Calculated properties

## CuAu-I ordered In₀.₅Ga₀.₅As [P-4m2]
PBE+D3 results
calculated band gap: 0.00 eV
expt.: In0.5Ga0.5As (alloy, F-43m): band gap 0.81 eV

## Sc2InAlN4 [P2/m]
r2SCAN meta-GGA results
calculated band gap: 1.84 eV

## InAlN2 [Pmc21], +0.8% biaxial strain in the (001) plane
HSE06@PBE results
calculated band gap: 2.29 eV
expt.: Al0.5In0.5N (alloy, wurtzite, P63mc): optical gap 2.56 eV (film, sputtered on sapphire, degenerate n-type 10^20-10^21 cm-3, Burstein-Moss shifted)

## SbBN₂ [Amm2]
HSE06@PBE results
calculated band gap: 1.92 eV

## alpha-Si₃N₄, -1% biaxial strain in the (0001) plane
HSE06@PBE results
calculated band gap: 6.33 eV
expt.: unstrained Si3N4 (P31c): optical gap 5.6 eV (powder, diffuse reflectance edge)

## Cs6CoZnCl10 [I-42m], -2.4% uniaxial strain along [110], other dimensions held
revPBE results
calculated band gap: 1.17 eV

## PbGe2Se3 [Immm]
r2SCANh results
calculated band gap: 0.51 eV

## ZnTe [F-43m]
DFT (PBEsol) results
calculated band gap: 1.23 eV
expt.: band gap 2.28 eV (zincblende, 300 K)

## Cs₃ZnCl₅ [I4/mcm]
HSE06@PBE results
calculated band gap: 5.86 eV

## Si₂As₃PO₁₄ [P1], -1% biaxial strain in the (001) plane
HSE06@PBE results
calculated band gap: 4.82 eV

## ScPb2SbO6 [Fm-3m]
DFT (PBE) results
calculated band gap: 2.67 eV

## rock-salt PbS, +2.4% uniaxial strain along [111]
GW (G0W0 from PBE) results
calculated band gap: 0.65 eV
expt.: unstrained PbS (Fm-3m): band gap 0.4 eV (bulk)

## ordered Cd₀.₇₅Hg₀.₂₅Te [P-43m]
DFT-LDA results
calculated band gap: 0.29 eV
expt.: Cd0.75Hg0.25Te (alloy, F-43m): optical gap 1.15 eV (film, electrodeposited as x = 0.72, annealed at 300 C with Hg loss, optical absorption)

## ideal beta-cristobalite GeO2 [Fd-3m], on the lattice of TiO2
HSE06 hybrid DFT results
calculated band gap: 2.59 eV
expt.: unstrained GeO2 (rutile, P42/mnm): band gap 4.68 eV

## alpha-quartz SiO2 [P3221], +3% biaxial strain in the (0001) plane
r2SCAN+D3(BJ)-ATM results
calculated band gap: 6.46 eV
expt.: unstrained SiO2 (quartz, P3121): band gap 9.0 eV (approximate)

## ordered Sn₀.₅Si₀.₅O₂ [C2], +3% biaxial strain in the (100) plane
r2SCAN meta-GGA results
calculated band gap: 3.35 eV